First-principles data

crystal & symmetry & theory & remark & enthalpy of formation [eV/atom] & experimental value \\
\hline
Ag2CoAl & Fm-3m & MACE-MPA-0 (machine-learned potential) & - & 0.18 & - \\
PbMgSe$_2$ & #187 & DFT (PBE) & doubtful: it includes the strain energy of another functional's geometry & -0.61 & - \\
W$_2$CoPt & #25 & WC & doubtful: it includes the strain energy of another functional's geometry & -0.10 & - \\
AlTaTe$_4$ & #187 & PBE+D3(BJ) & - & -0.19 & - \\
HfSiC2 & P3m1 & PET-OMat-S+D3(BJ) (machine-learned potential) & - & -0.12 & - \\
Gd11Ni4Ag9 & Cmmm & PBE+U & - & -0.30 & - \\
InGaSe$_2$Te & #160 & PBE+D3(BJ) & - & -0.36 & - \\
ordered AlSb$_{0.75}$As$_{0.25}$ & #215 & SevenNet-0 (machine-learned potential) & - & -0.25 & - \\
lead zirconate titanate 50/50 (Pb$_2$ZrTiO$_6$) & #99 & DFT (r2SCAN) & doubtful: it includes the strain energy of another functional's geometry & -2.63 & - \\
lead(II) titanate (PbTiO$_3$) & #140 & TPSS & doubtful: it includes the strain energy of another functional's geometry & -2.36 & PbTiO3 (P4mm): formation enthalpy = -1194 kJ/mol (298 K, Kubaschewski's thermochemical tables) \\
Sc2V3Si3 & Amm2 & DFT (PBE) & - & -0.61 & - \\
Fe$_3$Mn$_5$Pt$_8$ & #38 & DFT (PBEsol) & not the ground state & -0.20 & - \\
Na$_6$Mn$_2$O$_5$ & #136 & PBE+U & - & -1.52 & - \\
Ni$_2$AuIn$_3$ & #66 & DFT (PBEsol) & - & -0.19 & - \\
ordered Ge$_{0.5}$Si$_{0.5}$O$_2$ & #164 & BLYP & doubtful: it includes the strain energy of another functional's geometry & -1.85 & - \\
MnZnS$_2$ & #164 & PET-OMat-S (machine-learned potential) & not the ground state & -0.51 & - \\
V$_3$Te$_4$ & #176 & DFT (PBE) & - & -0.30 & - \\
BaPbZr$_2$O$_6$ & #25 & DFT (PBE) & - & -2.89 & - \\
CrCoAs & #189 & DFT (PBE) & not the ground state & -0.15 & - \\
PtCoSi & #216 & rSCAN & doubtful: it includes the strain energy of another functional's geometry & -0.49 & - \\
Mn$_2$Ni$_4$TlGa & #166 & vdW-DF-cx & doubtful: it includes the strain energy of another functional's geometry & 0.00 & - \\
Fe2CuAl & Pmmm & MACE-MPA-0 (machine-learned potential) & - & -0.08 & - \\
In$_4$PAs$_2$Sb & #6 & DFT (PBE) & - & -0.19 & - \\
K$_6$NiBi$_3$Sb$_2$ & #59 & DFT (PBE) & - & -0.32 & - \\